First-principles data

Task: estimate the PET-OMAD-S (machine-learned potential) result for SnSi5Ge6 (space group No. 115).
Answer: average volume per atom 22 Å³/atom

Q: What does HSE06@PBE give for Al2PAs (space group P3m1)?
A: The calculated direct gap E_g,dir is 2.773 eV.

Task: estimate the GGA-PBE result for cubic BaTiO3.
Answer: mass density 5.902 g/cc, average nearest-neighbor distance ⟨d_NN⟩ 2.184 Å, a-axis lattice constant 4.033 Å and average of the 12 shortest interatomic distances from the Ba site 2.852 Å
In experiments on it, the density is 6.017 g/cm³ (cubic, above 393 K) and a = 4.012 Å (cubic perovskite, cubic phase, stable above 393 K).

Task: estimate the revTPSS result for HfCo2 (space group No. 227).
Answer: average volume per atom 13 Å³/atom
In experiments on it, the volume is 13.68 Å³/atom (diffraction).